Computed values

WMoO6 in Amm2, -2% biaxial strain in the (001) plane / HSE06@PBE / calculated Eg: 3.2 eV
RbLiSe in #216 / r²SCAN / electron effective mass m*: 0.33 m₀
SnO2 in #141, using the TiO2 cell parameters / r²SCAN / lowest optical-branch frequency at the BZ center (negative for an imaginary mode): 127.7 cm-1 / average high-frequency dielectric constant: 3.384 / orientationally averaged refractive index in the long-wavelength limit: 1.839 / birefringence Δn (ne − no): 0.030 [experiment: unstrained SnO2 (cassiterite, P42/mnm): size of the birefringence 0.1 (single crystal, at 589 nm); unstrained SnO2 (rutile, P42/mnm): electronic permittivity 3.92 (low temperature); unstrained SnO2 (tetragonal, P42/mnm): refractive index 1.997 (293 K)]
Mg2La in #63 / PET-MAD-S 1.6 (machine-learned potential) / ΔEf: 0.0 eV per atom
WMoSe3Te in #156, -1.5% axial strain in the [11-20] direction / PBE0 / calculated Eg: 1.9 eV
WZ InAs, (0001) plane strained biaxially by +1.5% / PBE (remark: without LO-TO splitting) / top zone-centre optical mode: 193 cm-1 [experiment: InAs (P63mc): highest zone-centre phonon 217.2 cm⁻¹ (nanostructure, 78 K, Raman scattering)]
TaMnNiAl in #216 / PET-OMat-S (machine-learned potential) (remark: without LO-TO splitting) / top zone-centre optical mode: 308 cm-1
Ag3LiS2 in #72 / PBEsol / V/N: 21 A^3/atom
SnPbO2 in #129 / rev-vdW-DF2 / hole effective mass mh* harmonically averaged over directions: 2.034 m₀
InSbSeTe2 in R3m / LDA / V/N: 29 A^3/atom
Nb2W2As3P5 in #8, uniaxial ε_[010] = +2%, ε⊥ = 0 / r²SCAN / mean NN distance: 2.492 Å / minimum first-shell coordination distance d_min of W: 2.504 Å / longest W bond length in the first coordination shell: 2.960 Å
dhcp Ag, starting from the P63/mmc structure / TPSS (remark: doubtful: it includes the strain energy of another functional's geometry) / structural energy difference ΔE relative to the hcp phase: -3.31 meV atom⁻¹